compound; space group; system; theory; result; expt.
Pt2Al3; P-3m1; +1.2% axial strain in the [0001] direction; r2SCAN; "lattice constant a 4.193 Å; lattice constant c 5.257 Å; density 9.772 g/cm³; mean distance to the nearest neighbour 2.529 Å; shortest distance from Al to its first shell of neighbours 2.517 Å; longest distance from Al to its first shell of neighbours 3.051 Å"; "unstrained Pt2Al3 (Ni2Al3 type, P-3m1): a = 4.207, c = 5.173 Å (powder XRD with LaB6 standard); unstrained Pt2Al3 (phase not stated): density = 9.862 g/cm³ (phase stable below 1794 K, X-ray)"
MnFe4Al3; P4/mmm; -2% axial strain in the [001] direction; PBEsol; "lattice constant a 2.822 Å; lattice constant c 11.16 Å; density 6.711 g/cm³; mean distance to the nearest neighbour 2.416 Å; shortest distance from Fe to its first shell of neighbours 2.386 Å; longest distance from Fe to its first shell of neighbours 2.866 Å"; -
Nb5CN4; R-3m; pressurized to 20 GPa; r2SCAN; "lattice constant a 3.077 Å; lattice constant c 37.56 Å; density 8.612 g/cm³; mean distance to the nearest neighbour 2.159 Å; shortest distance from Nb to its first shell of neighbours 2.146 Å; longest distance from Nb to its first shell of neighbours 2.224 Å"; -
LaAlB2O6; R-3; -; PBEsol; "lattice constant a 4.798 Å; lattice constant c 15.76 Å; density 4.495 g/cm³; mean distance to the nearest neighbour 1.540 Å"; -
Ba6Ni5O15; R32; -; r2SCAN; "lattice constant a 9.930 Å; lattice constant c 12.74 Å; density 6.218 g/cm³; mean distance to the nearest neighbour 2.036 Å; longest distance from Ba to its first shell of neighbours 3.031 Å"; a = 9.889, c = 12.867 Å (single crystal, single-crystal X-ray diffraction)
Co6Al; R-3; pressurized to 1.5 GPa; r2SCAN; "lattice constant a 10.49 Å; lattice constant c 2.470 Å; density 8.062 g/cm³; mean distance to the nearest neighbour 2.417 Å; shortest distance from Co to its first shell of neighbours 2.409 Å; longest distance from Co to its first shell of neighbours 2.884 Å"; -
IrAuS4; P2/m; -; r2SCAN; "lattice constant a 4.545 Å; lattice constant b 3.564 Å; lattice constant c 7.018 Å; density 7.560 g/cm³; mean distance to the nearest neighbour 2.292 Å; β of the conventional cell 91.57 °"; -
C4H6Cl10Si4; P-1; -; r2SCAN+D3(BJ); "lattice constant a 6.163 Å; lattice constant b 8.284 Å; lattice constant c 8.983 Å; density 1.936 g/cm³; mean distance to the nearest neighbour 1.617 Å; shortest distance from H to its first shell of neighbours 1.094 Å"; a = 6.19, b = 8.397, c = 9.041 Å (single crystal, 293 K, single-crystal X-ray diffraction, on the paper's own axes)
SnGaF5; C2/c; -; PBEsol; "lattice constant a 8.468 Å; lattice constant b 6.838 Å; lattice constant c 7.600 Å; density 4.533 g/cm³; mean distance to the nearest neighbour 1.945 Å; β of the conventional cell 109.3 °"; -
Hf2Nb2WC5; R3m; R3m order with 20% unlike pairs; r2SCAN; "lattice constant a 3.194 Å; lattice constant c 39.04 Å; density 11.36 g/cm³; mean distance to the nearest neighbour 2.244 Å"; -
BaScAuTe3; Cmcm; ε_biax = -0.8% in the (001) plane; HSE06; "lattice constant a 4.353 Å; lattice constant b 14.73 Å; lattice constant c 11.26 Å; density 7.011 g/cm³; mean distance to the nearest neighbour 2.902 Å; shortest distance from Sc to its first shell of neighbours 2.979 Å"; -
YCuSi; P4/nmm; -; r2SCAN; "lattice constant a 4.086 Å; lattice constant c 6.587 Å; density 5.451 g/cm³; mean distance to the nearest neighbour 2.638 Å; shortest distance from Si to its first shell of neighbours 2.499 Å; longest distance from Si to its first shell of neighbours 2.499 Å"; -
BaMgF4; Cmcm; +2% axial strain in the [010] direction; HSE06; "lattice constant a 4.160 Å; lattice constant b 14.82 Å; lattice constant c 5.734 Å; density 4.466 g/cm³; mean distance to the nearest neighbour 2.084 Å; shortest distance from Ba to its first shell of neighbours 2.615 Å"; unstrained BaMgF4 (orthorhombic, Cmc21): density = 4.539 g/cm³ (293 K, X-ray density)
MgZr2N; C2/m; -; r2SCAN; "lattice constant a 5.644 Å; lattice constant b 3.306 Å; lattice constant c 7.998 Å; density 5.096 g/cm³; mean distance to the nearest neighbour 2.488 Å; β of the conventional cell 105.4 °"; -
Nb5B6; Cmmm; ε_biax = -1.6% in the (100) plane; r2SCAN; "lattice constant a 3.182 Å; lattice constant b 22.43 Å; lattice constant c 3.251 Å; density 7.579 g/cm³; mean distance to the nearest neighbour 2.087 Å; shortest distance from B to its first shell of neighbours 1.777 Å"; -
Cd2AuZn3; R-3m; -; r2SCAN; "lattice constant a 5.317 Å; lattice constant c 12.59 Å; density 9.987 g/cm³; mean distance to the nearest neighbour 2.749 Å; shortest distance from Cd to its first shell of neighbours 3.046 Å; longest distance from Cd to its first shell of neighbours 3.249 Å"; -
K3NbO2SeS; Cm; -; HSE06; "lattice constant a 9.354 Å; lattice constant b 9.497 Å; lattice constant c 6.932 Å; density 2.518 g/cm³; mean distance to the nearest neighbour 2.310 Å"; -
Cd4OS3; Pmn21; +3% axial strain in the [100] direction; HSE06; "lattice constant a 8.304 Å; lattice constant b 6.881 Å; lattice constant c 6.473 Å; density 5.045 g/cm³; mean distance to the nearest neighbour 2.346 Å; shortest distance from O to its first shell of neighbours 2.226 Å"; -
TiNi2Pt; P4/mmm; ε_biax = +1.5% in the (001) plane; r2SCAN; "lattice constant a 3.766 Å; lattice constant c 3.636 Å; density 11.60 g/cm³; mean distance to the nearest neighbour 2.618 Å; shortest distance from Ti to its first shell of neighbours 2.618 Å; longest distance from Ti to its first shell of neighbours 2.663 Å"; -
SnBr2; Pnma; +1.5% axial strain in the [001] direction; r2SCAN+rVV10; "lattice constant a 8.483 Å; lattice constant b 4.185 Å; lattice constant c 10.61 Å; density 4.914 g/cm³; mean distance to the nearest neighbour 2.813 Å; shortest distance from Sn to its first shell of neighbours 2.780 Å"; "SnBr2 (Pnma): a = 8.394, b = 4.237, c = 10.525 Å (X-ray powder diffraction, on the paper's own axes); unstrained SnBr2 (Pnma): density = 4.923 g/cm³"
CaCoF5; C2/m; -; r2SCAN; "lattice constant a 7.562 Å; lattice constant b 8.124 Å; lattice constant c 7.561 Å; density 3.165 g/cm³; mean distance to the nearest neighbour 1.935 Å; β of the conventional cell 118.8 °"; -
As4Te3; R-3m; ε_biax = +1.6% in the (0001) plane; r2SCAN; "lattice constant a 4.059 Å; lattice constant c 39.24 Å; density 6.073 g/cm³; mean distance to the nearest neighbour 2.798 Å; shortest distance from Te to its first shell of neighbours 2.831 Å; longest distance from Te to its first shell of neighbours 2.995 Å"; -
Ti2Pt2S3Se5; Pm; -; r2SCAN+rVV10; "lattice constant a 6.198 Å; lattice constant b 3.580 Å; lattice constant c 11.39 Å; density 6.417 g/cm³; mean distance to the nearest neighbour 2.464 Å; β of the conventional cell 90.03 °"; -
MnFe2MgN; P4/mmm; ε_biax = +1% in the (001) plane; PBEsol; "lattice constant a 3.820 Å; lattice constant c 3.719 Å; density 6.270 g/cm³; mean distance to the nearest neighbour 2.041 Å; shortest distance from Mg to its first shell of neighbours 2.666 Å; longest distance from Mg to its first shell of neighbours 2.701 Å"; -
Al7PAs6; R3m; ε_biax = +1% in the (0001) plane; r2SCAN; "lattice constant a 4.031 Å; lattice constant c 68.15 Å; density 3.476 g/cm³; mean distance to the nearest neighbour 2.445 Å; shortest distance from Al to its first shell of neighbours 2.373 Å; longest distance from Al to its first shell of neighbours 2.466 Å"; -
BaTl2O4; Cmcm; -; r2SCAN; "lattice constant a 3.537 Å; lattice constant b 11.41 Å; lattice constant c 10.95 Å; density 9.172 g/cm³; mean distance to the nearest neighbour 2.275 Å; shortest distance from Ba to its first shell of neighbours 2.635 Å"; -
Ni3Sn; P63/mmc; -; r2SCAN; "lattice constant a 5.250 Å; lattice constant c 4.210 Å; density 9.741 g/cm³; mean distance to the nearest neighbour 2.541 Å; shortest distance from Ni to its first shell of neighbours 2.512 Å; longest distance from Ni to its first shell of neighbours 2.738 Å"; a = 5.293, c = 4.243 Å (Mg3Cd type (D0_19), low-temperature form, Ni-rich limit of homogeneity range)
ScGaN2; P3m1; pressurized to 3 GPa; PBEsol; "lattice constant a 3.343 Å; lattice constant c 5.187 Å; density 4.720 g/cm³; mean distance to the nearest neighbour 1.973 Å; shortest distance from Ga to its first shell of neighbours 1.934 Å; longest distance from Ga to its first shell of neighbours 2.000 Å"; -
Rb2Cu2STe; Amm2; -; HSE06; "lattice constant a 5.193 Å; lattice constant b 5.307 Å; lattice constant c 15.41 Å; density 3.579 g/cm³; mean distance to the nearest neighbour 2.646 Å"; -
CsAgBr2Cl; I4/mmm; -; r2SCAN; "lattice constant a 7.628 Å; lattice constant c 10.69 Å; density 4.654 g/cm³; mean distance to the nearest neighbour 2.777 Å"; -
CdHg3ZnTe5; R3m; -; r2SCAN; "lattice constant a 4.583 Å; lattice constant c 56.22 Å; density 6.907 g/cm³; mean distance to the nearest neighbour 2.784 Å"; -
RbCl2; I4/mmm; ε_biax = +3% in the (110) plane; HSE06; "lattice constant a 4.690 Å; lattice constant c 22.33 Å; density 2.116 g/cm³; mean distance to the nearest neighbour 2.765 Å; shortest distance from Cl to its first shell of neighbours 2.036 Å; longest distance from Cl to its first shell of neighbours 2.992 Å"; -